We ran PET-OMAD-S (machine-learned potential) on TaS4 (P4/mcc) and found that its compression modulus is 64 GPa. When WC-type molybdenum mononitride (P-6m2) is calculated with PBEsol, the compression modulus is 379 GPa. In the lab, MoN (P63mc) shows a bulk modulus of 360 GPa (polycrystal, ultrasonic velocities). We ran HSE06 on NiPtIrZr (Pmmm) (remark: doubtful: the cells may be in different spin or electronic states, so their differences needn't come from the stated change) and found that its compression modulus is 216 GPa. When ordered AlSb0.5As0.5 (P4/mmm) is calculated with PET-OMat-S (machine-learned potential), the compression modulus is 60 GPa. We ran SevenNet-0 (machine-learned potential) on Zn4SeTe3 (P4/mmm) and found that its compression modulus is 51 GPa. When In4AuCo (P4/mmm) is calculated with PBEsol, the compression modulus is 89 GPa. When Al2Mo (Cmmm) is calculated with PBEsol, the compression modulus is 151 GPa. When Y3AgAuIn (I4/mmm) is calculated with PBEsol, the compression modulus is 78 GPa. We ran MACE-MPA-0 (machine-learned potential) on La3As2Bi (P-3m1) and found that its compression modulus is 55 GPa. We ran MACE-MPA-0+D3(BJ) (machine-learned potential) on GaPbCsCl6 (P312) and found that its compression modulus is 16 GPa. When Cs2GeCl4Br2 (I4/mmm) is calculated with PBEsol, the compression modulus is 11 GPa. When Pd5YGe (P4/mmm) is calculated with PET-OMAD-S (machine-learned potential), the compression modulus is 145 GPa. We ran MACE-MPA-0 (machine-learned potential) on FeNiCo (Imm2) and found that its compression modulus is 172 GPa. In the lab, FeNiCo (alloy, Fm-3m) shows a bulk modulus of 177 GPa (from single-crystal sound velocities). When ordered KCaAs0.5P0.5 (P-4m2) is calculated with PBEsol, the compression modulus is 31 GPa. We ran PBEsol on ZrInLiSe3 (P2_1/m) and found that its compression modulus is 32 GPa. When Cd4MgTe5 (R3m) is calculated with PBEsol, the compression modulus is 40 GPa. When HgCaO2 (P6_3/mmc) is calculated with PBEsol, the compression modulus is 75 GPa. When Sr2Ag3In (Cm) is calculated with PET-OMat-S (machine-learned potential), the compression modulus is 37 GPa. We ran MACE-MPA-0 (machine-learned potential) on Ca2AlNbO6 (Fm-3m) and found that its compression modulus is 172 GPa. When SnLa3O (Pm-3m) is calculated with AM05, the compression modulus is 76 GPa. When ZnGeSe3 (R-3) is calculated with MACE-MPA-0 (machine-learned potential), the compression modulus is 27 GPa. When Ca3Ag2 (P-3m1) is calculated with PET-MAD-S 1.6 (machine-learned potential), the compression modulus is 32 GPa. We ran PBEsol on GaNi2Y (P6_3/mmc) and found that its compression modulus is 103 GPa. When Be2HgSSe2 (Cmc21) is calculated with PBEsol, the compression modulus is 73 GPa.